Computed values

## ZrZnInAl in Pmmm
optB88-vdW results
electronic DOS in a window of about ±0.2 eV centered on the Fermi energy: 0.274 states/eV per atom
Fermi-surface average of v$_{F}$: 7.724 10⁵ m/s

## O$_{3}$SnTi in P2$_{1}$/m
PBEsol results
v$_{t}$ (polycrystal): 2.335 km s⁻¹
elastic Debye temperature θ$_{D}$: 318.8 K

## zinc-blende magnesium telluride, biaxially strained by -3% in the (111) plane
HSE06+BSE results
index of refraction n at a wavelength of 589 nm accounting for electron-hole attraction: 2.699

## AlCZr$_{2}$ in R$\bar{3}$m
HSE06 results
electronic DOS in a window of about ±0.2 eV centered on the Fermi energy: 0.263 states/eV per atom
Fermi-surface average of v$_{F}$: 6.413 10⁵ m/s

## Be$_{2}$SSe$_{4}$TeZn$_{4}$ in P1
r2SCAN results
harmonic average of the effective mass of holes over crystal directions: 0.389 m0

## As$_{2}$PtSr in P2/m
r2SCAN results
elastic Debye temperature θ$_{D}$: 233.4 K

## strontium dioxide in C2/c
r2SCAN results
average volume per atom: 15 Å^3/atom
experimental value: SrO2 (I4/mmm): volume = 13.76 Å³/atom (diffraction)

## Cu$_{2}$GaMg in P4/mmm
PBEsol results
electronic DOS in a window of about ±0.2 eV centered on the Fermi energy: 0.272 states/eV per atom
Fermi-surface average of v$_{F}$: 10.67 10⁵ m/s

## CdMg$_{3}$ in Fm$\bar{3}$m, in the unit cell of Mg$_{3}$Nd
HSE06 results
remark: without LO-TO splitting
highest phonon wavenumber at q = 0 (without LO–TO splitting): 158 cm⁻¹

## W2PtRu in Amm2
PBEsol results
elastic Debye temperature θ$_{D}$: 364.6 K

## LiLu$_{2}$NbO$_{6}$ in R3
r2SCAN+D3(BJ)-ATM results
remark: doubtful
harmonic average of the effective mass of holes over crystal directions: 2.222 m0

## BiO$_{6}$Sr$_{2}$Ta in Fm$\bar{3}$m
SCAN results
m$_{e}$*: 0.59 m0

## trigonal BaSr2CaTa2O9 in P-3m1, trigonal
r2SCAN results
average volume per atom: 14 Å^3/atom

## CGeSi in P3m1, external pressure of 1.5 GPa
LDA results
average volume per atom: 13 Å^3/atom

## Al$_{3}$AuCu$_{2}$Sc$_{2}$Zr in Amm2
PET-OMat-S (machine-learned potential) results
Hill-averaged shear modulus G$_{H}$: 50.10 GPa
aggregate Young's modulus Y (VRH): 129.3 GPa
Poisson's ratio (Voigt–Reuss–Hill average): 0.291
longitudinal wave velocity of the polycrystalline aggregate: 5.242 km s⁻¹
v$_{t}$ (polycrystal): 2.848 km s⁻¹
elastic Debye temperature θ$_{D}$: 364.3 K

## Cu$_{2}$Na$_{2}$SeTe in P$\bar{6}$m2
HSE06 results
a-axis lattice constant: 4.299 Å
length of lattice vector c: 8.414 Å
calculated density: 4.681 g/cm3
avg. NN distance r$_{NN}$: 2.718 Å

## Cd$_{2}$HgMgTe$_{4}$ in I$\bar{4}$2m
PBEsol results
elastic Debye temperature θ$_{D}$: 155.9 K

## Al$_{2}$CuNiRu in I4mm, ε_[110] = +1.2%, uniaxial
OFR2 results
computed E$_{gap}$: 0.0 eV

## Co$_{4}$LaPd in Cmmm
PBEsol results
electronic DOS in a window of about ±0.2 eV centered on the Fermi energy: 1.241 states/eV per atom
electron spin polarization in an energy window around E$_{F}$: -70.63 %
maximum atom-resolved spin moment: 1.569 μ_B

## Al2Si2SO5 in Cm
HISS results
computed E$_{gap}$: 6.5 eV

## Al$_{3}$GaTe$_{6}$ in P1
PBEsol results
remark: doubtful
average high-frequency dielectric constant: 9.418
n$_{∞}$ (orientational average): 3.069

## Ag$_{2}$BiGaSe$_{4}$ in I$\bar{4}$
LDA results
average volume per atom: 27 Å^3/atom

## MgHgTe2 in P-4m2, +1% biaxial strain in the (001) plane
PET-OMat-S+D3(BJ) (machine-learned potential) results
lowest optical phonon frequency at Γ (imaginary shown as negative): 27.49 cm⁻¹

## As$_{2}$B$_{3}$Sb in I$\bar{4}$m2, under +6.75% shear between [001] and [110]
HSE03 results
computed E$_{gap}$: 0.7 eV

## AuMgPdY in F$\bar{4}$3m
r2SCAN results
remark: doubtful: two programs disagree under PBEsol
room-temperature resistivity: 22 micro-ohm cm

## AsGaNi in F$\bar{4}$3m
LDA results
average volume per atom: 15 Å^3/atom

## CoCrTa$_{2}$ in Fm$\bar{3}$m, in the unit cell of Ta$_{2}$CrRu
HSE06 results
computed E$_{gap}$: 0.0 eV

## CaCu2Si in R-3m
r2SCAN+SOC results
average volume per atom: 18 Å^3/atom

## GaMg$_{2}$SrZn in I4mm
r2SCAN results
ρλ figure of merit for c-axis transport: 10.72 10⁻¹⁶ Ω m²

## In6P5Sb in C222
PBEsol results
v$_{t}$ (polycrystal): 2.431 km s⁻¹
elastic Debye temperature θ$_{D}$: 270.1 K

## Z-phase CrNTa in P4/nmm
LDA results
C33: 599.7 GPa
C44: 133.0 GPa
Poisson's ratio (Voigt–Reuss–Hill average): 0.267
longitudinal wave velocity of the polycrystalline aggregate: 6.833 km s⁻¹
v$_{t}$ (polycrystal): 3.853 km s⁻¹
elastic Debye temperature θ$_{D}$: 579.3 K

## BrCdHO in P6$_{3}$mc, biaxially strained by +1.5% in the (0001) plane
PBEsol results
computed lowest direct band-gap energy E$_{dir}$: 1.590 eV